Calculated properties

With DFT (r2SCAN), we obtain for CrB-type YGe (Cmcm) a mean atomic volume of 23 Å³ per atom.
Calculations on YPO4 (I-42m) with DFT (r2SCAN) yield a mean atomic volume of 12 Å³ per atom. When YPO4 (I41/amd) is measured, the volume is 11.94 Å³/atom (diffraction).
With r²SCAN+rVV10, we obtain for LaB3O6 (C2/c) a mean atomic volume of 10 Å³ per atom. As measured, it has a volume of 10.53 Å³/atom (diffraction).
With DFT (r2SCAN), we obtain for La2Yb2Sb3 (I2_13) a mean atomic volume of 31 Å³ per atom.